## Pt$_3$STe$_4$Se (R3, #146)
rVV10 results
volume per atom: 24.5 Å^3/atom

## La$_2$OTeS (Ima2, #46)
r2SCAN results
ε$_∞$ (isotropic average): 6.787
long-wavelength refractive index n$_∞$ averaged over polarisation directions: 2.605

## V$_4$NbGe$_4$ (I4/m, #87)
HSE06 results
lowest optical-branch frequency at the BZ center (negative for an imaginary mode): -118.7 cm^-1

## CaHf$_2$Ir$_2$ (I4/mmm, #139)
MACE-MPA-0 (machine-learned potential) results
volume per atom: 22.2 Å^3/atom

## Ir$_2$Te (P6$_3$/mmc, #194)
r2SCAN results
lowest optical-branch frequency at the BZ center (negative for an imaginary mode): 54.81 cm^-1

## InAl$_2$P$_2$N (Imm2, #44)
PBEsol+D3(BJ) results
electron effective mass m*: 0.16 mₑ

## LiInTe$_2$ (lithium indium ditelluride) (P$\bar{3}$m1, #164), -0.75% strain applied along the [11$\bar{2}$0] axis
r2SCAN results
volume per atom: 27.3 Å^3/atom

## MgAuAl (F$\bar{4}$3m, #216)
PET-OMAD-S (machine-learned potential) results
volume per atom: 19.7 Å^3/atom

## Sc$_3$AlO (Pmmm, #47)
PBEsol results
bulk elastic modulus: 98 GPa

## LaPtI (P$\bar{3}$m1, #164)
M06-SX results
theoretical electronic band gap: 1.41 eV

## MgYSiGe$_2$ (P3m1, #156)
MACE-MPA-0 (machine-learned potential) results
lowest optical-branch frequency at the BZ center (negative for an imaginary mode): 81.05 cm^-1

## Na$_2$SnTeO$_6$ (R3, #146)
MACE-MPA-0 (machine-learned potential) results
volume per atom: 13.6 Å^3/atom
measured: Na2SnTeO6 (P21/c): volume 11.35 Å³/atom (diffraction)

## FeCo$_3$Cu$_2$ (P2/m, #10)
HISS results
net magnetization: 1.50 Bohr magnetons per atom

## YSc$_2$In$_3$S$_6$ (C2/m, #12)
r2SCAN results
E$_{form}$: -1.56 eV/atom

## Cs$_2$LiIrBr$_6$ (P$\bar{3}$m1, #164)
PET-OMat-S (machine-learned potential) results
elastic constant C$_{44}$: 1.23 GPa
Poisson's ratio (Hill): 0.288

## TiZr$_2$S$_3$Se$_3$ (P3m1, #156)
r²SCAN+D3(BJ) results
E$_{form}$: -1.61 eV/atom